DFT results

crystal, space group, case, functional, remark, result, experimental value
MgHg4Se4Te, #119, -, MACE-MPA-0 (machine-learned potential), -, elastic modulus C44 21.56 GPa; VRH Poisson's ratio 0.335; aggregate compressional wave velocity V_P 2.925 km/s; transverse wave speed c_T in a polycrystalline solid 1.456 km/s; elastic Debye temperature θ_D 154.2 K, -
Cd2ZnSe3, Cmc21, -, vdW-DF2, -, calculated energy band gap 0.48 eV, "Cd2ZnSe3 (alloy, P63mc): band gap 1.99 eV (295 K, photoluminescence)"
MgCdSi2P4, #82, +2.4% biaxial strain in the (001) plane, DFT-HSE06, without LO-TO splitting, ω_max(Γ) 487 cm⁻¹, -
AlN, #225, -1.2% biaxial strain in the (001) plane, PET-OMat-S (machine-learned potential), -, strain energy 3.179 meV atom⁻¹; average in-plane stress (σ_xx + σ_yy)/2 (tensile > 0) -5.277 GPa, -